orthorhombic tantalum(V) oxide (space group Cmmm), +4.5% axial strain in the [100] direction by GLLB-SC -> theoretical lowest direct bandgap 4.841 eV; vs experiment: unstrained Ta2O5 (Amm2): band gap = 4.0 eV (powder, diffuse reflectance)
Pt3Cd (space group Pm-3m) by PBE -> cell volume per atom 16.4 Å^3/atom